According to r2SCAN, the (100) surface of Ni5Ga2Si in I4/mmm (9.1 Å film) has a density of states within about 0.2 eV of the Fermi level of 0.722 states/eV per atom. At the N12 level, Ni_Cr in Ca2CrTaO6 (calcium chromium tantalum oxide) in C2/m, #12 (1 out of 4) (remark: not the ground state) shows a net spin moment of the cell of 9.999 μB and a largest spin moment on one atom of 2.502 μB. At the r2SCAN+D3(BJ)-ATM level, the (110) surface of Mg2NbPd3 in P4/mmm (6.2 Å film) shows a work function of 4.09 eV. According to HSE06, Ru_Ag in silver carbonate (Ag2CO3) in P2_1/m, #11 (1 out of 12) (remark: doubtful) has a calculated widest gap near the Fermi level of 1.200 eV. When undoped Ag2CO3 (monoclinic, P21/m) is measured, the band gap is 2.36 eV (powder, UV-vis diffuse reflectance). At the MS0 level, a (001) slab of hafnium germanate (HfGeO4) in P2_12_12, #18 (11.0 Å thick film) shows a calculated band gap of 2.39 eV. At the HSE06 level, a (100) slab of sodium tetrathiotantalate (Na3TaS4) in I-42m, #121 (9.2 Å thick film) shows a calculated band gap of 2.60 eV. At the HSE06 level, neutral V_Mg in Mg2Sc2Au2AgZn in P-4m2, #115 (relative to the pure elements, supercell of 32 atoms) (remark: doubtful: it includes the strain energy of another functional's geometry) shows a formation energy of 1.80 eV. According to r2SCAN, neutral V_O (site 1 of 8) in CaLa3Ti4O12 (calcium lanthanum titanium oxide) in Pm, #6 (40 atoms per supercell) has a density of states within about 0.4 eV of the Fermi level of 0.412 states/eV per atom. At the vdW-DF2 level, an intermetallic SrPtZn(11-20) slab in P6_3/mmc, #194 (8.7 Å thick film) shows a work function of 3.63 eV. According to MS0, a (10-10) slab of ScHfP2 (scandium hafnium phosphide) in R-3m, #166 (5.3 Å thick film) has a calculated band gap of 0.00 eV. According to PBEsol, Pb_Ga (site 1 of 3) in intermetallic La2Pd3InGa4 in C222, #21 (1 out of 12) has a substitution energy of 0.90 eV. At the rev-vdW-DF2 level, Ta_Zr (14-fold site) in Zr3AlN (zirconium aluminum nitride) in Cmcm, #63 (1 out of 18) (remark: doubtful: it includes the strain energy of another functional's geometry) shows a substitution energy of 0.78 eV. According to PET-OMat-S (machine-learned potential), ordered Hf0.5Ti0.5MoN2 in C2/m, #12 has a lowest optical phonon at the zone centre (negative if imaginary) of 129.3 cm⁻¹. According to r2SCAN+SOC, a substitutional erbium dopant in Ir (on 1 of 27 sublattice sites) (remark: doubtful) has a net spin moment of the cell of 2.72 μB. According to r2SCAN, intermetallic CaCo2In9 in P6/mmm, #191 has a density of states within about 0.4 eV of the Fermi level of 0.310 states/eV per atom. At the r2SCAN level, neutral V_Pt in intermetallic SrScPt2In in I-4m2, #119 (relative to the pure elements, supercell of 25 atoms) shows a formation energy of 2.63 eV.